Computed values

DFT (r2SCAN) gives hexagonal NiSc2LiSi2 in P-62m, #189 a ΔEf of -0.7 eV per atom.

r2SCAN+rVV10 gives orthorhombic Tc3CsTe3 in Immm, #71 a ΔEf of -0.2 eV per atom.

DFT (r2SCAN) predicts that tetragonal RhRuBaSb2 in P4/nmm, #129 has a ΔEf of -0.6 eV per atom.

DFT-PBE gives orthorhombic MoS2 in Imm2, #44 a ΔEf of -0.7 eV per atom. When MoS2 (P63/mmc) is measured, the formation enthalpy is -276 kJ/mol, or -0.952 eV per atom.

DFT (r2SCAN) gives CsKCoF6 in F-43m a ΔEf of -2.6 eV per atom.

DFT (r2SCAN) predicts that tetragonal UO2Cl2 in I4/mmm, #139 has a ΔEf of -2.5 eV per atom. As measured, UO2Cl2 (Pnma) has a formation enthalpy of -1244 kJ/mol, or -2.579 eV/atom (298 K).

DFT (r2SCAN) gives Gd2MgHg in Fm-3m a ΔEf of -0.3 eV per atom.

DFT (r2SCAN) gives Li2ICl in P3m1 a ΔEf of -1.7 eV per atom.

r2SCAN+U predicts that tetragonal FeNa2Cl4 in I41/amd, #141 has a ΔEf of -1.7 eV per atom.

DFT (r2SCAN) gives orthorhombic RhMoB in Pnma, #62 a ΔEf of -0.3 eV per atom.

DFT (r2SCAN) predicts that Li2PbO3 in C2/m has a ΔEf of -1.6 eV per atom.

DFT-PBE predicts that cubic ReTa in Pm-3m, #221 has a ΔEf of -0.4 eV per atom.

r2SCAN+rVV10 predicts that tetragonal SrAg2NaTe4 in P4mm, #99 (spin polarization neglected) has a ΔEf of -0.8 eV per atom.

DFT (r2SCAN) predicts that monoclinic OsYCa2O6 in P21/c, #14 has a ΔEf of -2.7 eV per atom.

r2SCAN+U gives Cs2K2Ti3F13 in P4/mmm a ΔEf of -3.4 eV per atom.

DFT (r2SCAN) predicts that tetragonal Al4Pt15B in P4mm, #99 has a ΔEf of -0.6 eV per atom.

DFT-PBE gives orthorhombic GaPd2La in Cmcm, #63 a ΔEf of -0.8 eV per atom.

r2SCAN+U gives orthorhombic Fe2PO4Cl in Fddd, #70 a ΔEf of -1.8 eV per atom.

DFT-PBEsol gives trigonal Ru13Co5H2 in P3m1, #156 a ΔEf of 0.0 eV per atom.

DFT-PBE gives orthorhombic Ru2SmSiC in Cmcm, #63 a ΔEf of -0.6 eV per atom.

hybrid DFT (HSE06) gives CaSm2BeO5 in Pmc21 a ΔEf of -3.3 eV per atom.

r2SCAN+rVV10 gives monoclinic AgTaRb2Po4 in C2, #5 a ΔEf of -0.5 eV per atom.

DFT (r2SCAN) gives monoclinic AlBO3 in Cc, #9 a ΔEf of -2.8 eV per atom.

DFT-PBE gives rhombohedral TiNdN2 in R-3m, #166 a ΔEf of -1.3 eV per atom.

r2SCANh predicts that hexagonal AgF3 in P6122, #178 has a ΔEf of -1.1 eV per atom.

hybrid DFT (HSE06) predicts that NaInTe2 in I4/mcm has a ΔEf of -0.7 eV per atom.

r2SCAN+rVV10 predicts that monoclinic Ba(OH)F·H2O in Pm, #6 has a ΔEf of -2.0 eV per atom.

r2SCAN+U+rVV10 gives Cs4Bi2MnCl12 in R-3m a ΔEf of -1.8 eV per atom.

DFT (r2SCAN) predicts that hexagonal Rh3Zr in P63/mmc, #194 has a ΔEf of -0.7 eV per atom.

DFT (r2SCAN) gives KRhO3 in Pm-3m a ΔEf of -1.0 eV per atom.

DFT-PBE predicts that tetragonal PbPd2Y5 in I4/mcm, #140 has a ΔEf of -0.6 eV per atom.

r2SCAN+U predicts that K3NiPd2F9 in P-3m1 has a ΔEf of -2.3 eV per atom.